Pd₂Si (No. 225); GGA-PBEsol (remark: without LO-TO splitting); highest-frequency Γ mode without LO–TO splitting: 328 1/cm
rock-salt SrO (Fm-3m), at 12 GPa; PET-OMAD-S (machine-learned potential) (remark: without LO-TO splitting); highest-frequency Γ mode without LO–TO splitting: 254 1/cm [measured: SrO (Fm-3m) at ambient pressure: highest zone-centre phonon = 227 cm⁻¹ (infrared dielectric response)]
AgBaAs (No. 187); SevenNet-0 (machine-learned potential) (remark: without LO-TO splitting); highest-frequency Γ mode without LO–TO splitting: 133 1/cm
YGa₂ (No. 191), -0.75% biaxial strain in the (11-20) plane; GGA-PBEsol (remark: without LO-TO splitting); highest-frequency Γ mode without LO–TO splitting: 280 1/cm
Au₂CuAl (No. 119); EAM (force field) (remark: doubtful: it relaxed to a cell whose proportions differ from the given one's by over 8%; without LO-TO splitting); highest-frequency Γ mode without LO–TO splitting: 242 1/cm
HfZr₂N₃ (No. 139); PET-OMAD-S (machine-learned potential) (remark: without LO-TO splitting); highest-frequency Γ mode without LO–TO splitting: 520 1/cm
AlB2-type HfB2 (P6/mmm); GGA-PBEsol (remark: without LO-TO splitting); highest-frequency Γ mode without LO–TO splitting: 824 1/cm
MgBeSe₂ (No. 156); GGA-PBEsol (remark: without LO-TO splitting); highest-frequency Γ mode without LO–TO splitting: 508 1/cm